{"formula": "MgCr2O4", "sg": "I4_1/amd, No. 141", "xc": "r²SCAN", "largest local spin magnetic moment μ_spin [Bohr magnetons]": 2.834, "lab value": "ordered moment 1.94 μB (for Cr, neutron diffraction)"}
{"formula": "Zr2TiSiO8", "sg": "I-4m2, No. 119", "case": "vanadium-on-zirconium substitution (site 1 of 2), 1 in every 6 substituted", "xc": "PBE", "largest local spin magnetic moment μ_spin [Bohr magnetons]": 0.986}
{"formula": "MgCoTi2O6", "sg": "R3, No. 146", "xc": "PBE", "largest local spin magnetic moment μ_spin [Bohr magnetons]": 2.421, "mixing energy relative to CoTiO3 and MgTiO3 in the R-3 structure [meV atom⁻¹]": 5.214}
{"formula": "TiGa3O6", "sg": "R3, No. 146", "xc": "r²SCAN", "largest local spin magnetic moment μ_spin [Bohr magnetons]": 0.871}
{"formula": "Sc2VN3", "case": "(10-10) film, around 8 Å thick, {211} surface in the parent cubic setting, substitutional In on the outermost Sc sites", "xc": "HSE06+D3(BJ)-ATM", "largest local spin magnetic moment μ_spin [Bohr magnetons]": 1.281}
{"formula": "MnFeC2O6", "sg": "R-3, No. 148", "xc": "PBEsol+U", "remark": "not the ground state", "largest local spin magnetic moment μ_spin [Bohr magnetons]": 4.653}
{"formula": "MnS2(001) surface", "sg": "Pa-3, No. 205", "case": "5.4 Å slab", "xc": "r²SCAN", "largest local spin magnetic moment μ_spin [Bohr magnetons]": 3.126}
{"formula": "Si6CN7", "sg": "P1, No. 1", "case": "closely spaced dopants", "xc": "PBEsol", "largest local spin magnetic moment μ_spin [Bohr magnetons]": 0.413, "energy change ΔE on forming the pair from isolated defects [eV]": -0.308}
{"formula": "V2ClF2Br3", "case": "sheet", "xc": "r²SCAN+rVV10", "largest local spin magnetic moment μ_spin [Bohr magnetons]": 1.558}
{"formula": "Zr3GeO8", "sg": "I-42m, No. 121", "case": "yttrium-on-zirconium substitution (Y_{Zr}) (8-fold site), 1 in every 6 substituted", "xc": "PBEsol", "largest local spin magnetic moment μ_spin [Bohr magnetons]": 0.066}
{"formula": "Mn3Sn", "sg": "P6_3/mmc, No. 194", "xc": "PBEsol", "largest local spin magnetic moment μ_spin [Bohr magnetons]": 1.611, "lab value": "ordered moment 3 μB (for Mn, by neutron diffraction)"}
{"formula": "CrNbO4(100) surface", "sg": "I-4m2, No. 119", "case": "7.7 Å slab", "xc": "PBEsol", "largest local spin magnetic moment μ_spin [Bohr magnetons]": 2.757}
{"formula": "CuInO2", "sg": "P6_3/mmc, No. 194", "case": "nitrogen-on-oxygen substitution (N_{O}), x_N = 25%", "xc": "PBEsol", "largest local spin magnetic moment μ_spin [Bohr magnetons]": 0.408}
{"formula": "CsCl-type SiCo", "sg": "Pm-3m", "xc": "r²SCAN", "largest local spin magnetic moment μ_spin [Bohr magnetons]": 0.992}
{"formula": "W2MoReSe4S4", "case": "sheet", "xc": "r²SCAN", "largest local spin magnetic moment μ_spin [Bohr magnetons]": 0.524}
{"formula": "ZnWO4", "sg": "P2/c, No. 13", "case": "chlorine-on-oxygen substitution (Cl_{O}) (2-fold site), 1 in every 16 substituted", "xc": "r²SCAN", "remark": "doubtful", "largest local spin magnetic moment μ_spin [Bohr magnetons]": 0.333}
{"formula": "InGaP2", "sg": "Cm", "case": "neutral P interstitial, 36-atom cell", "xc": "HSE06", "largest local spin magnetic moment μ_spin [Bohr magnetons]": 0.158}
{"formula": "HfZrTi2O8", "sg": "Cmm2", "case": "neutral O vacancy (site 4 of 4), 24-atom cell", "xc": "PBE", "largest local spin magnetic moment μ_spin [Bohr magnetons]": 0.547}
{"formula": "Tl2VCS(11-20) surface", "sg": "P-6m2, No. 187", "case": "5.2 Å slab", "xc": "r²SCAN", "largest local spin magnetic moment μ_spin [Bohr magnetons]": 0.927}
{"formula": "Ag2Cr3Se5STe", "sg": "P31m, No. 157", "xc": "r²SCAN", "largest local spin magnetic moment μ_spin [Bohr magnetons]": 0.871}
{"formula": "Na3MnCAsO7", "sg": "P2_1/m, No. 11", "xc": "r²SCAN", "largest local spin magnetic moment μ_spin [Bohr magnetons]": 4.545}
{"formula": "MoPO5", "sg": "P4/n, No. 85", "xc": "r²SCAN", "largest local spin magnetic moment μ_spin [Bohr magnetons]": 0.868}
{"formula": "CdSbS2Br", "sg": "C2/m", "case": "neutral Sb vacancy, 30-atom cell", "xc": "PBE", "largest local spin magnetic moment μ_spin [Bohr magnetons]": 0.075}
{"formula": "A-Gd2O3(0001) surface", "case": "17.5 Å slab", "xc": "r²SCAN", "largest local spin magnetic moment μ_spin [Bohr magnetons]": 6.835}
{"formula": "Ge2SiN4", "sg": "Cc", "case": "neutral Ge vacancy (site 1 of 2), 28-atom cell", "xc": "PBE", "remark": "doubtful", "largest local spin magnetic moment μ_spin [Bohr magnetons]": 0.509}
{"formula": "ilmenite NiTiO3", "sg": "R-3", "case": "(0001) surface, 18.1 Å film", "xc": "PBEsol", "largest local spin magnetic moment μ_spin [Bohr magnetons]": 1.446}
{"formula": "YScGa4N6", "sg": "Cm, No. 8", "case": "carbon-on-nitrogen substitution (C_{N}) (site 3 of 4), x_C = 5.56%", "xc": "PBE", "largest local spin magnetic moment μ_spin [Bohr magnetons]": 0.294}
{"formula": "Rh2CoNiTi2Al2", "sg": "Cmmm", "xc": "PBEsol", "remark": "doubtful", "largest local spin magnetic moment μ_spin [Bohr magnetons]": 0.000, "spin polarization near the Fermi level [%]": 5.41}
{"formula": "MnNiAs2O6", "sg": "R3m, No. 160", "xc": "WC", "largest local spin magnetic moment μ_spin [Bohr magnetons]": 2.542}
{"formula": "CrI3", "case": "sheet", "xc": "r²SCAN", "largest local spin magnetic moment μ_spin [Bohr magnetons]": 2.998}
{"formula": "2H-BaMnO3", "sg": "P6_3/mmc, No. 194", "xc": "HSE06", "remark": "not the ground state", "largest local spin magnetic moment μ_spin [Bohr magnetons]": 2.926, "lab value": "ordered moment 1.31 μB (for Mn, 1.7 K, neutron powder diffraction)"}
{"formula": "CdCl2-type NiCl2", "sg": "R-3m", "case": "sheet, 2 layers", "xc": "LDA+U", "largest local spin magnetic moment μ_spin [Bohr magnetons]": 1.658}